Simulation summary

| compound | symmetry | case | theory | remark | result | expt. |
|---|---|---|---|---|---|---|
| SrZnGe2O6 | R-3 | - | WC | - | E_f -2.01 eV per atom | - |
| GaCo2Sc | Cmcm | - | MACE-MPA-0 (machine-learned potential) | doubtful: it relaxed to a cell whose proportions differ from the given one's by over 8% | lowest zone-center optical phonon frequency (negative if imaginary) -46.59 cm^-1 | - |
| GaBr2I | P63/mmc | - | DFT-HSE06 | doubtful: it includes the strain energy of another functional's geometry | E_f -0.37 eV per atom | - |
| ZnCu2SiS4 | Pc | -1.5% equibiaxial strain in (001) | DFT-r2SCAN | - | mh* (harmonic average over directions) 0.885 m_0; elastic strain energy 4.206 meV/atom; average in-plane stress (tensile positive) -2.438 GPa | - |
| tetradymite-type Sb2SeTe2 | - | strained +1.8% in shear between [1-100] and [0001] | M05 | - | theoretical bandgap energy 1.09 eV | unstrained Sb2SeTe2 (R-3m): band gap = 0.34 eV (296 K, optical transmission) |
| stannite ZnCu2GeTe4 | - | +0.5% equibiaxial strain in (110) | PET-OMAD-S (machine-learned potential) | - | elastic strain energy 0.424 meV/atom; average in-plane stress (tensile positive) 0.477 GPa | - |
| ordered In0.75Ga0.25Te0.5S0.5 | F222 | - | DFT-PBEsol | doubtful: the k-mesh, or the interpolation on it, may be too coarse | average volume per atom 26.9 Å^3/atom | - |
| W2MoS8 | P-3m1 | - | DFT (LDA) | - | density of states within about 0.4 eV of the Fermi energy 0.491 states/eV per atom | - |
| Ni5PtPdCo2 | P-1 | ordered P-1 structure with 100% unlike-atom pairs | DFT-r2SCAN | - | E_f -0.02 eV per atom | - |
| TaPt6Pb | P4/mmm | - | DFT-PBEsol | without LO-TO splitting | top zone-centre optical mode 177 cm^-1 | - |
| Sc5Pt4Si | P4/mmm | - | AM05 | doubtful | density of states within about 0.2 eV of the Fermi energy 0.556 states/eV per atom | - |
| hexagonal TiZnO3 | - | +1% equibiaxial strain in (0001) | DFT-r2SCAN | - | theoretical smallest valence-to-conduction band gap at the same k-point 3.476 eV | unstrained TiZnO3 (R-3): band gap = 3.06 eV |
| Mg2LaTaO6 | R-3 | at 7.5 GPa | HSE06+BSE | doubtful | exciton binding energy (lowest direct state) 0.993 eV; first bright exciton energy EX 5.162 eV; optical absorption threshold at 10 per micron 5.009 eV; reflectance (589 nm) 12.63 %; optical constant n at 589 nm 2.102 | - |
| SnZnPb2S4 | R-3m | - | PET-OMAD-S (machine-learned potential) | - | C44 32.16 GPa; VRH Poisson's ratio 0.408 | - |
| SiSb4Se7 | P-3m1 | using the SiBi4Se7 cell parameters | rVV10 | - | bulk modulus B 27 GPa | - |
| Pd3MnZr4 | P4/mmm | - | BEEF-vdW | - | density of states within about 0.2 eV of the Fermi energy 0.942 states/eV per atom | - |
| Y2AsPO6 | R3m | - | DFT-PBEsol | - | theoretical bandgap energy 3.53 eV | - |
| CaSb | P63/mmc | +4.5% equibiaxial strain in (0001) | DFT-PBEsol | doubtful: the k-mesh, or the interpolation on it, may be too coarse | average volume per atom 33.7 Å^3/atom | - |
| ZrAg2MgSe4 | I-4 | +3.6% equibiaxial strain in (001) | rMS-RPBEl | - | electron effective mass m* 0.73 m_0 | - |
| ReCl6 | P-31m | +1% biaxial strain in the (0001) plane | r²SCAN+rVV10 | - | average volume per atom 24.0 Å^3/atom | - |
| CuNa5N2 | I4/mmm | under 6 GPa pressure | DFT-HSE06 | doubtful | theoretical bandgap energy 0.33 eV | - |
| Zn4Au5Ge | P4/mmm | under 8 GPa pressure | mBEEF | - | density of states within about 0.2 eV of the Fermi energy 0.212 states/eV per atom | - |
| Ga4BP5 | R3m | under 6 GPa pressure | DFT-PBEsol | - | mh* (harmonic average over directions) 0.237 m_0 | - |
| V2CrCN2 | I4/mmm | using the CrNb2CN2 cell parameters | DFT-HSE06 | doubtful | theoretical bandgap energy 0.00 eV | - |
| CoFeSn2Zr2 | P4212 | - | DFT-r2SCAN | doubtful | average volume per atom 18.4 Å^3/atom | - |
| PdCrP | P-62m | parallel (FM) spin order | rVV10 | - | average volume per atom 14.5 Å^3/atom | - |
| SiTe2 | I4/mcm | at 4.5 GPa | BEEF-vdW | - | theoretical bandgap energy 0.00 eV | - |
| C8H7BrS2 | P-1 | - | TASK | - | electron effective mass m* 3.52 m_0 | - |
| Sc4Ca3O9 | R3 | - | HLE16 | doubtful | mh* (harmonic average over directions) 1.856 m_0 | - |
| CuSrSeF | P4/nmm | -1.5% equibiaxial strain in (001) | RS-DDH | - | optical absorption threshold at 10 per micron 3.626 eV; reflectance (589 nm) 16.82 %; optical constant n at 589 nm 2.391; extinction coefficient at 589 nm 0.000; optical constant n at 193 nm 2.187; extinction coefficient at 193 nm 1.214 | - |
| Ni3CoGe2 | P4mm | +0.8% equibiaxial strain in (001) | PET-OMat-S (machine-learned potential) | - | elastic strain energy 1.245 meV/atom; average in-plane stress (tensile positive) 1.993 GPa | - |
| fcc Pd | - | +0.75% equibiaxial strain in (111) | vdW-DF3-opt1 | - | density of states within about 0.2 eV of the Fermi energy 2.299 states/eV per atom; mean carrier speed at the Fermi energy 2.840 10⁵ m/s | - |